DFT results

## AuInSn2 in P-3m1
PET-OMat-S (machine-learned potential) results
elastic stiffness c44: 9.76 GPa
VRH Poisson's ratio: 0.393
polycrystalline longitudinal sound velocity: 2.194 km/s
v_t (polycrystal): 0.920 km/s
elastic Debye temperature θ_D: 101.4 K

## Ag2CuHgAs2S6 in P1
r2SCAN results
E_form: -0.17 eV/atom

## Ni3Si5P in P3m1
PBEsol results
cell volume per atom: 13.2 Å3/atom

## AuBr in P42/ncm
PBE+D3 results
cell volume per atom: 27.6 Å3/atom
experiment: volume 28.02 Å³/atom (diffraction)